DFT results

Crystal; Symmetry; System; Functional; Remark; Result; lab value
Mg₆InSn; P4/mmm, #123; -; SevenNet-0 (machine-learned potential); without LO-TO splitting; maximum zone-center phonon frequency (no LO-TO splitting) 205 cm-1; -
Ag3SI; R3; -; PBEsol; -; hole effective mass (harmonic mean over directions) 0.963 mₑ; -
CdI2-type hafnium diselenide; -; -1.5% biaxial strain in the (0001) plane; LDA; -; calculated electronic band gap 0.00 eV; unstrained HfSe2 (1T octahedral layered, P-3m1): band gap = 1.13 eV
Se (selenium); Pmma, #51; -; LDA; -; incompressibility 67 GPa; Se (P3121): bulk modulus = 8.3 GPa (298 K)
ScAu₂MnO₄; P3̄m1, #164; -; MACE-MPA-0 (machine-learned potential); -; volume per atom 13.8 Å3/atom; -
lithium formate monohydrate (LiCH₃O₃); -; -; PBE+D3(BJ); -; lowest optical phonon frequency at Γ (imaginary shown as negative) 50.38 cm-1; -
Li4WO4; I4/mmm; -; LDA; -; calculated smallest valence-to-conduction band gap at the same k-point 0.633 eV; -
MoSSe; P3m1, #156; -; PET-MAD-S 1.6 (machine-learned potential); doubtful: it includes the strain energy of another functional's geometry; enthalpy of formation -0.85 eV per atom; -
FeSe (iron(II) selenide); P4/nmm, #129; -1.5% biaxial strain in the (001) plane; rev-vdW-DF2; doubtful; "unit-cell parameter a 3.588 Å; cell parameter along the c axis 5.549 Å; D_calc 6.267 g/cm^3; average nearest-neighbor distance 2.297 Å; minimum first-shell distance around Se 2.297 Å; longest Se bond length in the first coordination shell 2.297 Å"; "unstrained FeSe (P4/nmm): density = 6.7 g/cm³ (300 K); unstrained FeSe (tetragonal anti-PbO type, P4/nmm): a = 3.773, c = 5.524 Å (powder)"
Ti₄MoCAs₄; P3m1, #156; -; PET-OMat-S (machine-learned potential); -; "Hill shear modulus 59.83 GPa; isotropic Young's modulus in the Voigt–Reuss–Hill (VRH) scheme 156.4 GPa; C11 177.7 GPa; C12 86.13 GPa; C13 116.0 GPa; C33 268.9 GPa"; -
InAgTe2; P-421m; +4.5% biaxial strain in the (100) plane; revTPSS; doubtful; N(E) within ~0.2 eV of EF 0.242 states/eV per atom; -
MnCuZnAl; P4mm, #99; -; PBEsol; -; magnetic moment per atom 0.60 Bohr magnetons per atom; -
2H-copper gallium oxide; -; +0.8% biaxial strain in the (0001) plane; AM05; without LO-TO splitting; maximum zone-center phonon frequency (no LO-TO splitting) 737 cm-1; unstrained CuGaO2 (rhombohedral delafossite, R-3m): highest zone-centre phonon = 729 cm⁻¹ (Raman spectroscopy)
Ge₃Si; P3m1, #156; +6.75% shear strain between [0001] and [11-20]; PBEsol; without LO-TO splitting; maximum zone-center phonon frequency (no LO-TO splitting) 397 cm-1; -
ZnSc2PbO6; P-6m2; -; SevenNet-l3i5 (machine-learned potential); -; incompressibility 144 GPa; -
Ti2S3Te; P3m1; on the lattice of Mo2S3Te; PBE+D3(BJ); -; magnetic moment per atom 0.08 Bohr magnetons per atom; -
LuInGa₂O₆; P3̄m1, #164; -; PBE; -; electron band mass 0.27 mₑ; -
Sn₂Ge₂P₂IBr; -; isolated sheet, -1.5% biaxial strain in its plane; PBEsol; -; "hole effective mass (harmonic mean over directions) 0.328 mₑ; E_strained − E_unstrained 2.784 meV/atom; mean in-plane stress (σxx + σyy)/2 (negative in compression) -1.272 N/m"; -
Sc₂ZnSi; P4/mmm, #123; -; PBEsol; -; calculated electronic band gap 0.00 eV; -
MgO (magnesia); Fm3̄m, #225; -; GW (G0W0@PBEsol); -; calculated electronic band gap 7.23 eV; band gap = 7.8 eV (magnesia)
TaN (tantalum mononitride); P6₃mc, #186; -; r2SCAN; -; "N(E) within ~0.2 eV of EF 0.185 states/eV per atom; average Fermi velocity 2.792 10⁵ m/s"; -
Ge₅SiN₈; R3̄m, #166; +1.5% biaxial strain in the (11-20) plane; PET-MAD-S 1.6+D3(BJ) (machine-learned potential); -; volume per atom 9.7 Å3/atom; -
Ag₂AlInTe₄; I4̄, #82; +1.6% biaxial strain in the (001) plane; HSE06@PBE; -; calculated smallest valence-to-conduction band gap at the same k-point 1.340 eV; -
Au₂Cl₃; R3̄c, #167; -; WC; -; N(E) within ~0.2 eV of EF 0.857 states/eV per atom; -
In₂Hf₂O₇; C2/m, #12; -; PBE; -; volume per atom 15.5 Å3/atom; -
Sc5InAlN7; Cm; -1.6% biaxial strain in the (001) plane; revTPSS; -; calculated electronic band gap 0.70 eV; -
rock salt silver(I) chloride; -; +1.6% biaxial strain in the (111) plane; MACE-MPA-0 (machine-learned potential); -; volume per atom 22.4 Å3/atom; unstrained AgCl (Fm-3m): volume = 21.33 Å³/atom (diffraction)
Ag6O2ClBr; P4/mmm; -; revPBE; doubtful; N(E) within ~0.2 eV of EF 0.140 states/eV per atom; -
HfNiSi₂; P4/mmm, #123; -; r2SCAN; -; "N(E) within ~0.2 eV of EF 0.418 states/eV per atom; average Fermi velocity 5.371 10⁵ m/s"; -
PbSnTi₂O₆; P4/mmm, #123; -; PBEsol; -; calculated smallest valence-to-conduction band gap at the same k-point 1.222 eV; -
Cd₅Zn₃S₄Se₄; Cm, #8; -; PET-MAD-S 1.6 (machine-learned potential); -; volume per atom 24.7 Å3/atom; -
Co2CrSi; Fm-3m; -; PET-OMat-S (machine-learned potential); -; incompressibility 217 GPa; -